Formula & Space group & Case & Functional & Remark & Result & measured \\
\hline
hcp Fe & P63/mmc & - & HSE06 & - & computed band gap 0.00 eV & Fe (phase not stated): band gap = 0 eV (a metal, no gap) \\
BaIKO₆Sr & R3, no. 146 & - & PBEsol & doubtful & directionally averaged hole effective mass (harmonic mean) 3.729 mₑ & - \\
SnAs2O6F2 & P-3m1 & - & DD-RSH-CAM & - & computed minimum direct band gap 7.098 eV & - \\
MgPt₂Si₂Y & P3̄m1, no. 164 & - & SCAN & - & density of states N(E) averaged over approximately EF ± 0.2 eV 0.341 states/eV per atom & - \\
Li2HgSnSeTe3 & Cm & +1.6% uniaxial strain along [010] & PBEsol & - & lowest optical phonon frequency at Γ (imaginary shown as negative) 31.00 cm-1 & - \\
wurtzite MgTe & - & at 2 GPa & sX-LDA & - & mean atomic volume 30.3 Å³ per atom & MgTe (P63mc) at ambient pressure: volume = 32.42 Å³/atom (diffraction) \\
C₃GeSi₃Sn & Amm2, no. 38 & - & SCAN & doubtful: it includes the strain energy of another functional's geometry & formation energy from the elements 0.24 eV/atom & - \\
Cu₂GeSiSr₂ & P6̄m2, no. 187 & - & PBEsol+U & - & density of states N(E) averaged over approximately EF ± 0.2 eV 0.746 states/eV per atom & - \\
As₂Se₃ & C2/m, no. 12 & - & evGW0@r2SCAN & - & computed band gap 1.13 eV & As2Se3 (amorphous): optical gap = 1.8 eV (bulk glass) \\
Ca₂P₂Sr & P3̄m1, no. 164 & - & mBEEF & - & computed minimum direct band gap 2.571 eV & - \\
MoSi2-type PdTi₂ & I4/mmm, no. 139 & +0.75% biaxial strain in the (110) plane & PET-MAD-S 1.6 (machine-learned potential) & without LO-TO splitting & ω_max(Γ) 309 cm-1 & - \\
δ-AuSn & - & -1% uniaxial strain along [0001] & r²SCAN & - & lowest optical phonon frequency at Γ (imaginary shown as negative) 47.46 cm-1 & - \\